DFT results

[r2SCAN] SmCuSi(0001) (P63/mmc), terminated by half a plane of Sm, with CuSi beneath: surface formation energy = 1.61 J/m²
[HSE06] gallium(III) antimonide, O interstitial migration, zinc-blende, net charge 0: 3D migration barrier = 1.45 eV
[DD-RSH-CAM] A-type lanthanum sesquioxide, Mo_La: 0–0 transition energy for electron capture starting from charge state +3 = 3.52 eV, structural relaxation energy after a defect of charge +3 captures an electron = 1.28 eV, average phonon energy ⟨ħω⟩ for electron trapping at a defect of charge +3 = 83 meV, lower bound on the electron–phonon coupling strength (Huang–Rhys S) for electron capture at defect charge +3 = 15.4, classical barrier height Eb for radiationless electron capture at defect charge +3 = 0.98 eV, photoluminescence peak energy for radiative recombination of a conduction-band electron with the defect in charge state +3 = 2.24 eV
[r2SCAN] ordered In0.5Al0.5P(101) (I-42d), terminated by half a plane of P, with In beneath: theoretical Eg(surface) = 1.48 eV
[r2SCAN with HSE06 band edges] ordered Mg0.75Zn0.25S (P-43m), S_Zn: emission FWHM at room temperature for hole capture in charge state -1 = 0.55 eV
[r2SCAN] FeIr2(001) (Cmcm), FeIr2-terminated, with FeIr2 beneath: perpendicular relaxation of the outermost iridium atoms away from the slab's central plane = -0.04 Å, perpendicular relaxation of the outermost iron atoms away from the slab's central plane = -0.08 Å
[r2SCAN with HSE06 band edges] β-lithium orthophosphate, F_O, 2a site at x = 0, y = 0.82, z = 0.83, growth conditions giving the lowest defect formation energy (remark: further charges may be stable): formation energy (EF = Eg/2) = 1.54 eV
[r2SCAN] Zn2MoO4(TeO3) (P21): volume per atom = 14.2 Å3/atom [measured: volume = 14.14 Å³/atom (293 K, diffraction)]
[r2SCAN] ordered Hf0.5Zr0.5O2 (Pc), W_Hf–V_Hf center, ordered alloy structure (remark: W_Hf–v_Hf can rearrange into a lower defect; a level of W_Hf–v_Hf may be missing): (−2/−3) charge transition level above the VBM = 3.24 eV
[r2SCAN with HSE06 band edges] orthorhombic tritantalum pentanitride, Cr_Ta, Wyckoff position 8f (0, 0.13, 0.56): (+1/0) charge transition level above the VBM = 0.78 eV, (+1/0) charge transition level below the CBM = 1.46 eV, (0/−1) charge transition level above the VBM = 1.00 eV, (0/−1) charge transition level below the CBM = 1.24 eV, (−1/−2) charge transition level above the VBM = 1.30 eV, (−1/−2) charge transition level below the CBM = 0.94 eV
[RPA+ on r2SCAN's orbitals] SiC, Li migration by the interstitial mechanism, 4H, charge +1 (remark: this method missed its lab check): Em in the (0 0 1) plane = 2.01 eV
[r2SCAN with HSE06 band edges] Ba2WO3F4 (Cc), La on Ba's site, site 4a at 0 0.12 0 (remark: further charges may be stable): emission FWHM at room temperature for hole capture in charge state 0 = 0.72 eV